Simulation summary

compound  space group  case  functional  remark  result  observed
Ge₅SiN₈  F-43m  -  HSE06@PBE  -  theoretical band gap 3.2 eV  -
ZnRh  Pm-3m  -  DFT (LDA)  -  average volume per atom 13 Å³ per atom  -
Fe₂As  P4/nmm  spins ferromagnetic  SCAN  -  near-Fermi-level density of states (DOS, window half-width ≈ 0.2 eV) 0.725 states/eV per atom; spin polarization around the Fermi energy -26.40 %; highest spin magnetic moment among all atomic sites 2.718 μB  Fe2As (Cu2Sb type, P4/nmm): ordered moment = 2.05 μB (for Fe, M(II) site)
InGa₂N₃  P6₃mc  -1.5% biaxial strain in the (0001) plane  GFN1-xTB (tight binding)  -  energy difference ΔE with respect to the unstrained lattice 3.686 meV atom⁻¹; avg. in-plane stress (+ = tension) -2.822 GPa  -
IrCo  R-3m  -2.25% biaxial strain in the (0001) plane  PW91  not the ground state  magnetic moment per atom 0.7 μB/atom  -
LiTiSe₂  P-3m1  on the lattice of LiTiS2  DFT (LDA)  -  theoretical band gap 0.0 eV  -
Ba₂CaTi₃O₉  P-3m1  -  LDA+U  -  electron effective mass m* 0.62 m₀  -
BaTeO₃  P2₁/m  -  DFT-PBEsol  doubtful  lattice parameter a 4.547 Å  a = 4.633, b = 5.943, c = 7.104 Å (X-ray diffraction, on the paper's own axes)
A15 Nb₃Au  -  -  DFT-PBEsol  -  near-Fermi-level density of states (DOS, window half-width ≈ 0.2 eV) 1.385 states/eV per atom  -
Ba₃CaCl₈  Pm-3m  -  DFT-PBE  -  ΔEf -2.5 eV/atom  -
hexagonal La2O3  P-3m1  -1.5% biaxial strain in the (11-20) plane  DFT-r2SCAN  -  mean clamped-ion dielectric constant 4.518; long-wavelength refractive index n∞ averaged over polarisation directions 2.126  unstrained La2O3 (P-3m1): electronic permittivity = 4 (from refractive index squared), refractive index = 2.03 (at 589 nm)
GaSc₃N₄  P-43m  -  DFT-PBEsol  -  lowest zone-centre optic mode frequency (negative when imaginary) 201.6 cm-1; mean clamped-ion dielectric constant 6.703; long-wavelength refractive index n∞ averaged over polarisation directions 2.589; Δn (ne − no) 0.000  -